According to LDA, LuRe2BC [Cmcm] (compare: mixture) has a DFT-LDA bandgap E_g of 0.00 eV.
According to LDA, TiRe4OsN2 [P-3m1, trigonal] (compare: mixture) has a DFT-LDA bandgap E_g of 0.00 eV.
At the LDA level, ZrPtGe [Pnma] (compare: structure) shows a DFT-LDA bandgap E_g of 0.00 eV.
As measured, NbPS (Immm) has a band gap of 0 eV (a metal, no gap). At the LDA level, NbPS [Immm, orthorhombic] (compare: mixture) shows a DFT-LDA bandgap E_g of 0.00 eV.
Experimentally, ZnIn2S4 (R3m) has a band gap of 2.86 eV (single crystal, optical absorption at room temperature). According to LDA, rhombohedral ZIS [R3m, rhombohedral] (compare: structure) has a DFT-LDA bandgap E_g of 0.31 eV.